crystal & symmetry & case & theory & remark & V/N [Å³ per atom] & lab value \\
\hline
InScN2 & P3m1 & at 6 GPa & LDA & - & 13.9 & - \\
Zr2HfSn3O9 & Cmmm & - & PBEsol & - & 14.0 & - \\
Zn3S2Se & P3m1 & -2.4% (11-20) biaxial strain & PET-MAD-S 1.6 (machine-learned potential) & - & 20.0 & - \\
Tl2Pt10AsP & Pmmm & uniaxial strain ε = -2.4% along [100] & PBEsol & - & 16.1 & - \\
Cs3As & Fm-3m & at 2 GPa & SevenNet-l3i5 (machine-learned potential) & - & 40.0 & Cs3As (P63cm) at ambient pressure: volume = 46.77 Å³/atom (293 K, diffraction) \\
SnSiTe & P4/nmm & +1.6% (001) biaxial strain & rev-vdW-DF2 & - & 27.0 & - \\
Mo & Im-3m & - & PBEsol & - & 15.3 & volume = 15.59 Å³/atom (diffraction) \\
trigonal Te & P3121 & - & r2SCAN+D3(BJ) & - & 34.1 & volume = 33.77 Å³/atom (diffraction) \\
InAlO3 & R3c & +1.6% (0001) biaxial strain & PET-OMAD-S (machine-learned potential) & - & 10.4 & - \\
NbTaSe8 & P422 & +2.4% (001) biaxial strain & PBE & - & 24.3 & - \\
NiCo3 & P-6m2 & - & EAM (force field) & - & 11.0 & - \\
ZrY2O5 & Pnma & uniaxial strain ε = +3% along [001] & MACE-MPA-0 (machine-learned potential) & - & 15.0 & - \\
HfAlLuO5 & Amm2 & at 2 GPa & MACE-MPA-0 (machine-learned potential) & - & 13.1 & - \\
MgTe & P63mc & at 1.5 GPa & PET-OMat-S (machine-learned potential) & - & 33.2 & - \\
V2Si3Ge & Amm2 & - & PBEsol & - & 13.0 & - \\
AlGa2InP4 & Pm & - & rSCAN & - & 21.7 & - \\
Nb2HfGeO8 & Cm & - & PBE & - & 14.3 & - \\
Fe3Co & P4/mmm & +0.75% (001) biaxial strain & PBEsol & - & 11.1 & - \\
KSbN2O8 & R-3 & - & PBE & - & 12.4 & - \\
MoW3O12 & P4 & - & PET-OMAD-S (machine-learned potential) & - & 13.6 & - \\
NiPtW2 & Pmmm & +0.5% (001) biaxial strain & PBE & - & 14.7 & - \\
MoWS3Se & P3m1 & uniaxial strain ε = -1.5% along [0001] & GFN1-xTB (tight binding) & doubtful: it relaxed to a cell whose proportions differ from the given one's by over 8% & 17.5 & - \\
RuLaCa2O6 & R-3 & - & r²SCAN & - & 14.1 & - \\
NaCuH2O2 & Pccm & - & PBE+D3(BJ) & doubtful: it relaxed to a cell whose proportions differ from the given one's by over 8% & 9.0 & - \\